Q: What does PBE give for FeCoAl2 (space group Fm-3m) (remark: doubtful)?
A: The density of states within about 0.2 eV of the Fermi level is 0.767 states/eV per atom.

Q: What does LDA give for A15 Nb3Au?
A: The density of states within about 0.2 eV of the Fermi level is 1.392 states/eV per atom.

As measured, GaFeO3 (Pna21) has an ordered moment of 3.9 μB (for Fe, Fe1 site).
Q: What does PBE+U give for GaFeO3 (space group Pm-3m)?
A: The density of states within about 0.2 eV of the Fermi level is 0.324 states/eV per atom, the spin polarisation near the Fermi level is -1.58 % and the largest spin moment on one atom is 3.767 μB.

Task: estimate the PBEsol result for Ag5 Ge2 (space group R-3m, no. 166) ((10-10) biaxial strain, ε = -1%).
Answer: density of states within about 0.2 eV of the Fermi level 0.315 states/eV per atom, energy relative to the unstrained cell 0.683 meV/atom and mean in-plane stress, positive in tension -0.583 GPa